Crystal & Symmetry & expt. & Functional & Bulk modulus [GPa] \\
\hline
ordered Hf0.75Zr0.25C & Pm-3m, No. 221 & - & DFT (PBEsol) & 251 \\
NiAs-type nickel monotelluride & P6_3/mmc, No. 194 & bulk modulus 103 GPa & DFT (PBEsol) & 119 \\
GaAl2P2Sb & I-4m2, No. 119 & - & DFT (PBEsol) & 72 \\
wurtzite BeS & P63mc & BeS (F-43m): bulk modulus 105 GPa & DFT (PBE) & 93 \\
monoclinic gallium sesquisulfide & Cc, No. 9 & bulk modulus 49 GPa (powder, high-pressure X-ray diffraction data of Lai et al.) & DFT (PBEsol) & 36 \\
CaMgS2 & P4/mmm, No. 123 & - & DFT (PBE) & 63 \\
InYAl2N4 & I-4, No. 82 & - & DFT (PBEsol) & 157 \\
Mg3LuSc2 & P-3m1, No. 164 & - & PET-OMAD-S (machine-learned potential) & 47 \\